Computed values

compound; space group; system; theory; remark; result; experiment
tetragonal GeH8; I-4m2; under 1 GPa; GLLB-SC; -; mean electron effective mass 1.00 electron masses; -
tetragonal ZnSe; I4/m; -; WC; -; volume 27.6 Å³ per atom; ZnSe (F-43m): volume 22.76 Å³/atom (diffraction)
monoclinic Mo2S3; P21/m; (001) in-plane biaxial strain of +2.25%; r²SCAN; -; "lattice constant a 6.279 Å; lattice constant b 3.278 Å; lattice constant c 8.580 Å; density 5.572 g/cm³; mean distance to the nearest neighbour 2.384 Å; shortest distance from Mo to its first shell of neighbours 2.326 Å"; unstrained Mo2S3 (monoclinic, P21/m): density 5.91 g/cm³
monoclinic Ta2Se5; C2/c; -; DFT-LDA; doubtful: it includes the strain energy of another functional's geometry; formation energy -0.48 eV per atom; -
monoclinic Cd2Hg4S3Se3; Cm; (100) in-plane biaxial strain of -2.4%; r²SCAN; -; "lattice constant a 19.18 Å; lattice constant b 4.181 Å; lattice constant c 8.359 Å; density 6.904 g/cm³; mean distance to the nearest neighbour 2.587 Å; shortest distance from Cd to its first shell of neighbours 2.545 Å"; -
AuFeClBr3; P1; -; GGA-PBEsol; -; formation energy -0.44 eV per atom; -
orthorhombic Ti2In3; Fdd2; -; GGA-PBEsol; -; density of states within about 0.2 eV of the Fermi level 0.633 states/eV per atom; -
tetragonal AuLi4; I4/m; -; DFT-LDA; doubtful: it includes the strain energy of another functional's geometry; formation energy -0.32 eV per atom; -